[r²SCAN] Ge5Si10C in P3m1: a-axis lattice constant = 3.803 angstrom, lattice parameter c = 25.18 angstrom, density ρ = 3.453 g/cm3, average nearest-neighbor distance = 2.293 angstrom, minimum first-shell distance around Si = 1.926 angstrom, maximum first-shell bond length around silicon = 2.419 angstrom
[r²SCAN] Co12Mo2WTa in P-6m2, +1% biaxial strain parallel to (0001): a-axis lattice constant = 5.125 angstrom, lattice parameter c = 8.133 angstrom, density ρ = 11.34 g/cm3, average nearest-neighbor distance = 2.487 angstrom, minimum first-shell distance around W = 2.529 angstrom, maximum first-shell bond length around tungsten = 2.563 angstrom
[r²SCAN] In3TeSeS2 in P-1, P-1 configuration, 80% heteroatomic pairs: a-axis lattice constant = 6.816 angstrom, lattice parameter b = 7.893 angstrom, lattice parameter c = 7.980 angstrom, density ρ = 5.761 g/cm3, average nearest-neighbor distance = 2.717 angstrom
[r²SCAN+D3(BJ)] Pt3Ti2S3Se7 in P3m1, under 1 GPa: a-axis lattice constant = 3.603 angstrom, lattice parameter c = 27.08 angstrom, density ρ = 7.256 g/cm3, average nearest-neighbor distance = 2.478 angstrom, minimum first-shell distance around Ti = 2.449 angstrom, maximum first-shell bond length around titanium = 2.576 angstrom
[GGA-PBEsol] AlCu3Ag3 in R3m: a-axis lattice constant = 2.773 angstrom, lattice parameter c = 45.11 angstrom, density ρ = 8.976 g/cm3, average nearest-neighbor distance = 2.626 angstrom
[r²SCAN] Ru4Pd4Ni in I4/mmm, +1% uniaxial strain along [001]: a-axis lattice constant = 8.125 angstrom, lattice parameter c = 3.810 angstrom, density ρ = 11.73 g/cm3, average nearest-neighbor distance = 2.615 angstrom, minimum first-shell distance around Ni = 2.690 angstrom, maximum first-shell bond length around nickel = 2.800 angstrom
[GGA-PBEsol] SnNi6Cr in P4/mmm: a-axis lattice constant = 3.590 angstrom, lattice parameter c = 7.155 angstrom, density ρ = 9.416 g/cm3, average nearest-neighbor distance = 2.470 angstrom, minimum first-shell distance around Ni = 2.447 angstrom, maximum first-shell bond length around nickel = 2.624 angstrom
[r²SCAN] TaY3O7 in Cmcm: a-axis lattice constant = 7.410 angstrom, lattice parameter b = 10.49 angstrom, lattice parameter c = 7.471 angstrom, density ρ = 6.399 g/cm3, average nearest-neighbor distance = 2.092 angstrom, minimum first-shell distance around Ta = 1.975 angstrom
[HSE] Pb4SrSe4S in Immm: a-axis lattice constant = 4.352 angstrom, lattice parameter b = 6.139 angstrom, lattice parameter c = 21.78 angstrom, density ρ = 7.218 g/cm3, average nearest-neighbor distance = 3.057 angstrom, minimum first-shell distance around Se = 3.071 angstrom
[r²SCAN] Zr3O in R-3c, +2% biaxial strain parallel to (11-20): a-axis lattice constant = 5.714 angstrom, lattice parameter c = 15.89 angstrom, density ρ = 6.558 g/cm3, average nearest-neighbor distance = 2.274 angstrom, minimum first-shell distance around Zr = 2.257 angstrom, maximum first-shell bond length around zirconium = 2.324 angstrom; vs observed: unstrained Zr3O (R-3c): a = 5.63, c = 15.592 Å (diffraction)
[GGA-PBEsol] ordered PbS0.8Se0.2 in I4/m: a-axis lattice constant = 9.397 angstrom, lattice parameter c = 5.943 angstrom, density ρ = 7.869 g/cm3, average nearest-neighbor distance = 2.942 angstrom
[HSE] Cd2SrK2Te4 in C2/m: a-axis lattice constant = 17.59 angstrom, lattice parameter b = 4.632 angstrom, lattice parameter c = 8.732 angstrom, density ρ = 4.481 g/cm3, average nearest-neighbor distance = 3.060 angstrom, ∠(a, c) of the conventional cell = 110.2 °